| compound | space group | system | method | remark | result | observed |
|---|---|---|---|---|---|---|
| C$_{2}$I$_{4}$S$_{2}$ | P2$_{1}$/c, no. 14 | - | ωB97X | - | calculated E$_{gap}$ 7.03 eV | - |
| Ni$_{2}$AuSn | Fm-3m, no. 225 | - | DFT-HSE06 | without LO-TO splitting | highest Γ-point phonon frequency 199 1/cm | - |
| Cs2AuH5 | I4mm | - | DFT-HSE06 | - | cell volume per atom 23.5 Å^3/atom | - |
| ordered Ag$_{2}$SnSe$_{1.5}$S$_{0.5}$Te | P1, no. 1 | - | DFT-PBEsol | without LO-TO splitting | highest Γ-point phonon frequency 325 1/cm | - |
| ordered Mg$_{0.5}$Hg$_{0.25}$Zn$_{0.25}$S | P3m1, no. 156 | under an applied pressure of 4 GPa | DFT-PBEsol | doubtful | average high-frequency dielectric constant 5.668; static refractive index n(0) averaged over directions 2.381 | - |
| AgCuAl$_{6}$ | Fm-3m, no. 225 | - | EAM (force field) | - | Voigt–Reuss–Hill shear modulus 35.90 GPa; E$_{VRH}$ 96.74 GPa; single-crystal elastic constant C11 140.9 GPa; single-crystal elastic constant C12 87.84 GPa; single-crystal elastic constant C44 43.94 GPa; ν$_{VRH}$ 0.347 | - |
| LaGa$_{6}$Al | P4/mmm, no. 123 | - | DFT-PBEsol | - | incompressibility 71 GPa | - |
| Pd$_{2}$AgZn | P4/mmm, no. 123 | - | BLYP | - | electronic DOS in a window of about ±0.2 eV centered on the Fermi energy 0.240 states/eV per atom | - |
| ordered In$_{0.6}$Al$_{0.4}$P$_{0.6}$As$_{0.4}$ | Imm2, no. 44 | +2% biaxial strain in (001), no Poisson relaxation | DFT-r2SCAN | without LO-TO splitting | highest Γ-point phonon frequency 397 1/cm | - |
| PbCd$_{3}$S$_{4}$ | I-42m, no. 121 | - | SevenNet-0+D3(BJ) (machine-learned potential) | - | cell volume per atom 27.4 Å^3/atom | - |
| Mg$_{2}$C$_{3}$ (magnesium sesquicarbide) | C2/m, no. 12 | - | WC | without LO-TO splitting | highest Γ-point phonon frequency 1726 1/cm | - |
| Ag$_{2}$ZnSiS$_{2}$Te$_{2}$ | Fmm2, no. 42 | - | DFT-r2SCAN | - | ρ 5.178 g cm⁻³; average nearest-neighbor distance 2.385 angstrom; unit-cell edge length a 7.855 angstrom; cell length b 8.346 angstrom; unit-cell parameter c 12.30 angstrom; average distance between Te and its 4 nearest neighbours 2.682 angstrom | - |
| Sn$_{4}$PbSe$_{5}$ | I4/m, no. 87 | under an applied pressure of 2 GPa | DFT (LDA) | - | lowest optical phonon frequency at Γ (imaginary shown as negative) 36.57 1/cm | - |
| delafossite copper indium oxide | - | - | DFT-PBEsol | - | cell volume per atom 13.6 Å^3/atom | volume 13.60 Å³/atom (diffraction) |
| CaLa$_{2}$Te$_{3}$ | P-3m1, no. 164 | sheared by +1.8% between the [0001] and [1-100] axes | PET-OMat-S (machine-learned potential) | without LO-TO splitting | highest Γ-point phonon frequency 168 1/cm | - |
| Ta$_{2}$NbCN$_{2}$ | Pm, no. 6 | sheared by +4.5% between the [100] and [010] axes | DFT-PBEsol | without LO-TO splitting | highest Γ-point phonon frequency 743 1/cm | - |
| Zr$_{2}$BiSb | R3m, no. 160 | -2.25% axial strain in the [0001] direction | HISS | - | calculated E$_{gap}$ 0.00 eV | - |
| HfTiNS | R3m, no. 160 | - | r2SCAN+rVV10 | - | cell volume per atom 13.2 Å^3/atom | - |
| FePtCoNi$_{5}$ | P4/mmm, no. 123 | - | DFT-r2SCAN | - | electronic DOS in a window of about ±0.2 eV centered on the Fermi energy 0.887 states/eV per atom; spin polarization P close to the Fermi level -67.40 %; highest spin moment of any atom 3.159 μB | - |
| Pt$_{4}$Ni$_{6}$LiAu | I4/mmm, no. 139 | - | HSE12s | - | calculated E$_{gap}$ 0.00 eV | - |
| YNbSe$_{4}$ | C2/c, no. 15 | (010)-plane biaxial strain: -2% | DFT-PBEsol | - | cell volume per atom 23.4 Å^3/atom | - |
| AgInGeO$_{4}$ | I-4, no. 82 | - | AM05 | doubtful | average high-frequency dielectric constant 4.051; static refractive index n(0) averaged over directions 2.013 | - |
| BaSrSeSO$_{8}$ | P3m1, no. 156 | +1% biaxial strain in (10-10), no Poisson relaxation | DFT-PBEsol | - | energy difference ΔE with respect to the unstrained lattice 1.161 meV atom⁻¹; mean in-plane stress (negative in compression) 1.031 GPa | - |
| GaAlP2 | I-42d | - | mBEEF | - | formation energy -0.62 eV atom⁻¹ | - |